First-principles data

At the DFT (r2SCAN) level, Sc2MnB2 in P4/mbm shows a site magnetic moment (max.) of 3.48 μB, a μ_0M of 0.00 T, a spin polarization ratio at the Fermi energy (absolute value) of 0.00 % and an energy of the lowest non-ferromagnetic order relative to the ferromagnetic state of -50 meV per magnetic atom.
At the DFT (r2SCAN) level, rhombohedral IrWO₆ in R3̄ shows a site magnetic moment (max.) of 0.60 μB, a μ_0M of 0.00 T, a spin polarization ratio at the Fermi energy (absolute value) of 0.00 % and an energy of the lowest non-ferromagnetic order relative to the ferromagnetic state of -71.3 meV per magnetic atom.
According to DFT (r2SCAN), AcMn2P2 in I4/mmm has a site magnetic moment (max.) of 3.55 μB, a μ_0M of 0.00 T, a spin polarization ratio at the Fermi energy (absolute value) of 0.00 % and an energy of the lowest non-ferromagnetic order relative to the ferromagnetic state of -302 meV per magnetic atom.
At the DFT (r2SCAN) level, tetragonal AmCo₂ in I4₁/amd shows a site magnetic moment (max.) of 6.39 μB, a μ_0M of 1.01 T, a spin polarization ratio at the Fermi energy (absolute value) of 86 % and an energy of the lowest non-ferromagnetic order relative to the ferromagnetic state of 83 meV per magnetic atom.
At the DFT (r2SCAN) level, monoclinic Co₂Ni₃B₂ in C2/c (remark: the magnetic order is undecided) shows a site magnetic moment (max.) of 1.44 μB, a μ_0M of 0.58 T, a spin polarization ratio at the Fermi energy (absolute value) of 33 % and an energy of the lowest non-ferromagnetic order relative to the ferromagnetic state of 1 meV per magnetic atom.
At the r²SCAN+rVV10 level, Co2FeSi in Fm-3m shows a site magnetic moment (max.) of 3.10 μB, a μ_0M of 1.60 T, a spin polarization ratio at the Fermi energy (absolute value) of 67 % and an energy of the lowest non-ferromagnetic order relative to the ferromagnetic state of 185 meV per magnetic atom. In experiments on Co2FeSi (Fm-3m), the ordered moment is 2.6 μB (L2_1 full Heusler, for Fe, 300 K, XMCD at L2) and the saturation magnetisation is 1.546 T (bulk).
At the r²SCAN+U level, triclinic MgPdV₂O₆ in P1 (remark: the magnetic order is undecided) shows a site magnetic moment (max.) of 0.67 μB, a μ_0M of 0.00 T and a spin polarization ratio at the Fermi energy (absolute value) of 0.00 %.
According to r²SCAN+rVV10, orthorhombic Mn₂InTiTe₅ in Cmcm has a site magnetic moment (max.) of 4.33 μB, a μ_0M of 0.49 T, a spin polarization ratio at the Fermi energy (absolute value) of 75 % and an energy of the lowest non-ferromagnetic order relative to the ferromagnetic state of 10 meV per magnetic atom.
At the DFT (PBEsol) level, orthorhombic CoRhGe in Pnma shows a site magnetic moment (max.) of 0.73 μB, a μ_0M of 0.23 T, a spin polarization ratio at the Fermi energy (absolute value) of 27 % and an energy of the lowest non-ferromagnetic order relative to the ferromagnetic state of 5 meV per magnetic atom.
At the DFT (r2SCAN) level, LuNiO3 in Cmc21 shows a site magnetic moment (max.) of 0.89 μB, a μ_0M of 0.00 T and an energy of the lowest non-ferromagnetic order relative to the ferromagnetic state of -40 meV per magnetic atom. Experimentally, LuNiO3 (monoclinic P21/n, P21/c) has an ordered moment of 1.4 μB (for Ni, larger-moment Ni site, charge-ordered).
At the r²SCANh level, monoclinic Li₇Mn₂₀O₄₀ in Cm (remark: the magnetic order is undecided) shows a site magnetic moment (max.) of 3.87 μB, a μ_0M of 0.19 T and an energy of the lowest non-ferromagnetic order relative to the ferromagnetic state of -11 meV per magnetic atom.
At the DFT (r2SCAN) level, BaMnSc2S5 in Pnnm shows a site magnetic moment (max.) of 4.17 μB, a μ_0M of 0.00 T and an energy of the lowest non-ferromagnetic order relative to the ferromagnetic state of -49 meV per magnetic atom.